Simulation summary

Within DFT (PBEsol), Na2KIrF6 (sodium potassium iridium fluoride) (space group Fm-3m) is found to have a heat of formation of -2.05 eV atom⁻¹.
the Ni-Fe compound Ni3Fe (space group Fm-3m) was studied in DFT-LDA (remark: doubtful: it includes the strain energy of another functional's geometry), where its heat of formation equals 0.10 eV atom⁻¹.
K2TaNbO6 (potassium tantalum niobium oxide) (space group P4/mmm) was studied in DFT (PBE) (remark: doubtful: it includes the strain energy of another functional's geometry), where its heat of formation equals -2.61 eV atom⁻¹.
Al2In2N3P (space group Pm) was studied in MS2 (remark: doubtful: it includes the strain energy of another functional's geometry), where its heat of formation equals -0.31 eV atom⁻¹.
Within MACE-MPA-0 (machine-learned potential), vanadium(III) nitride (space group P63/mmc) is found to have a heat of formation of -0.97 eV atom⁻¹. Experimentally, VN (Fm-3m) has a formation enthalpy of -1.14 eV/atom.
Within PET-MAD-S 1.6 (machine-learned potential), the Al-Zn compound AlZn (space group P-6m2) is found to have a heat of formation of 0.07 eV atom⁻¹.
Nb2SSe2Te (space group P3m1) was studied in PBE+D3(BJ), where its heat of formation equals -0.81 eV atom⁻¹.
Within PET-OMat-S (machine-learned potential), GeHf2N4 (space group P21/m) is found to have a heat of formation of -1.05 eV atom⁻¹.
LiTi3S6 (lithium titanium sulfide) (space group P-3m1) was studied in DFT-LDA (remark: doubtful: it includes the strain energy of another functional's geometry), where its heat of formation equals -1.65 eV atom⁻¹.
Within DFT (PBE), GdB2C2 (space group P4/mbm) is found to have a heat of formation of -0.50 eV atom⁻¹.
Within DFT (PBE), NbMoN2 (niobium molybdenum nitride) (space group P-6m2) is found to have a heat of formation of -0.72 eV atom⁻¹.
Within PBE+U, ScVBi2O6 (scandium vanadium bismuth oxide) (space group C2/c) is found to have a heat of formation of -2.42 eV atom⁻¹.
MoHfTe4 (molybdenum hafnium telluride) (space group P-6m2) was studied in r2SCAN+rVV10 (remark: doubtful: it includes the strain energy of another functional's geometry), where its heat of formation equals -0.51 eV atom⁻¹.
Within DFT (PBE), TiW3Al2C2 (titanium tungsten aluminum carbide) (space group P-6m2) (remark: doubtful: it includes the strain energy of another functional's geometry) is found to have a heat of formation of -0.24 eV atom⁻¹.
hafnium titanate (space group P4/mmm) was studied in DFT (PBE) (remark: doubtful: it includes the strain energy of another functional's geometry), where its heat of formation equals -3.11 eV atom⁻¹. In experiments on HfTiO4 (orthorhombic alpha-PbO2 type, disordered, Pbcn), the formation enthalpy is -2034 kJ/mol, or -3.513 eV/atom (powder, 298 K, oxide-melt solution calorimetry with tabulated oxide enthalpies).
Within r2SCAN meta-GGA, Ta3Si4As2 (space group C222) (remark: doubtful: it includes the strain energy of another functional's geometry) is found to have a heat of formation of -0.30 eV atom⁻¹.
Mg4SnSe4Te (space group R3m) was studied in vdW-DF-C09, where its heat of formation equals -1.09 eV atom⁻¹.
Within PET-OMat-S (machine-learned potential), Pb2ZnSTe2 (space group P3m1) is found to have a heat of formation of -0.32 eV atom⁻¹.
the Ti-Fe-Co-Pt compound TiFeCoPt (space group P4mm) was studied in SevenNet-0 (machine-learned potential), where its heat of formation equals -0.45 eV atom⁻¹.
MoSeTe (space group P-3m1) was studied in PBE+D3(BJ), where its heat of formation equals -0.45 eV atom⁻¹.
the Fe-Pt-Ni compound Fe4PtNi3 (space group Cmmm) was studied in DFT (PBE), where its heat of formation equals -0.11 eV atom⁻¹.
Within MACE-MPA-0 (machine-learned potential), TaVC2 (tantalum vanadium carbide) (space group P4/mmm) is found to have a heat of formation of -0.55 eV atom⁻¹.
Within MACE-MPA-0 (machine-learned potential), InGaAl2P4 (space group P3m1) (P3m1 order with 30% unlike pairs) is found to have a heat of formation of -0.45 eV atom⁻¹.
Be4MgSSe4 (space group Imm2) was studied in PBE+SOC (remark: doubtful: it includes the strain energy of another functional's geometry), where its heat of formation equals -0.88 eV atom⁻¹.